RbZnBrCl$_{2}$ in Pnma, gap: G0W0 by the Bethe-Salpeter equation (on r²SCAN's bands) -> BSE binding energy of the lowest singlet exciton 0.894 eV, energy separation from S$_{1}$ to the first bright excitonic state 3 meV, splitting between the lowest singlet and the first non-dark singlet 3 meV, total oscillator strength density of the lowest-lying bright exciton 0.35 per nm³, first bright exciton's oscillator strength in its most strongly absorbed polarisation 1.0 per nm³, energy of the lowest singlet exciton relative to the lowest triplet 118.9 meV
K$_{3}$SbTe$_{3}$ in P2$_{1}$3 by r²SCAN+rVV10 -> formation energy per atom -0.93 eV per atom
rock salt scandium monosulfide by isotropic Eliashberg theory in PBEsol -> superconducting transition temperature from isotropic Eliashberg theory 5.7 K; vs measured: superconducting temperature = 4.8 K (by specific heat, on a polycrystal)
ZnAl$_{3}$ZrN$_{5}$ in R3m by r2SCAN meta-GGA -> modulus of rigidity 121 GPa, elastic modulus 302 GPa
In2AsP in Pmn21 by r2SCAN meta-GGA -> lattice thermal conductivity κ$_{a}$ at 300 K from r2SCAN BTE calculations 35.45 W/(m K), κ$_{L}$ along b at 300 K (r2SCAN, phonon BTE) 36.26 W/(m K), c-axis κ$_{lat}$ at 300 K from first-principles Boltzmann transport (r²SCAN) 34.19 W/(m K), Λ at κ$_{cum}$/κ$_{L}$ = 0.5 (r2SCAN phonon BTE, 300 K) 878.1 nm, isotopically pure average lattice thermal conductivity at 300 K (r2SCAN, BTE) 35.40 W/(m K), four-phonon contribution to the total scattering rate of heat-carrying phonons at 300 K (r2SCAN) 27 %
ThSi2-type barium digermanide, (213) surface plane by r2SCAN meta-GGA -> E$_{vac}$ − E$_{F}$ 2.79 eV
Ca$_{2}$Y$_{6}$BiSe$_{7}$ in Fm$\bar{3}$m by r2SCAN meta-GGA -> formation energy per atom -1.96 eV per atom
Cs$_{2}$W$_{3}$Mo$_{3}$Te$_{3}$Se$_{3}$ in P$\bar{6}$ by r²SCAN+rVV10 -> crystallographic density D$_{x}$ 7.40 g/cm³
barium germanate (BaGeO$_{3}$) in P6$_{3}$cm, temperature: 300 by Boltzmann equation in r²SCAN -> κ$_{ph}$ anisotropy (most conductive over least conductive direction) at T = 300 K in r2SCAN 7.1, r2SCAN average phonon linewidth-to-frequency ratio at 300 K 2.5 %, r2SCAN BTE coherent share of κ$_{lat}$ at 300 K 7.71 %
TlAg$_{2}$Ga$_{3}$Al$_{4}$S$_{12}$ in P2$_{1}$, temperature: 300 by Boltzmann equation in PET-MAD, on a structure that the potential relaxed and DFT didn't -> fractional contribution of the wave-like channel to κ$_{ph}$ at T = 300 K from the BTE using a machine-learning potential (MLP) 46.00 %, four-phonon scattering fraction for heat-carrying phonons at 300 K (BTE, MLIP) 14.0 %, phonon mean free path at 50% cumulative lattice thermal conductivity at 300 K (BTE, machine-learning potential) 3.1 nm, 300 K lattice thermal conductivity (LTC) along a from the Peierls–Boltzmann equation using a machine-learned potential 0.42 W/(m K), κ$_{ph}$,b (300 K, MLIP + BTE) 0.53 W/(m K), c-axis lattice thermal conductivity at 300 K from the Boltzmann transport equation with a machine-learned potential 0.43 W/(m K)
Sc$_{7}$Ti$_{2}$TaN$_{10}$ in P$\bar{1}$ by r2SCAN meta-GGA -> reflectance difference between polarizations at 555 nm 1 points
Ba$_{4}$YBi$_{2}$TaO$_{12}$ in R3 by G₀W₀@r²SCAN -> calculated E$_{g}$^dir (G0W0, no excitonic effects) 2.83 eV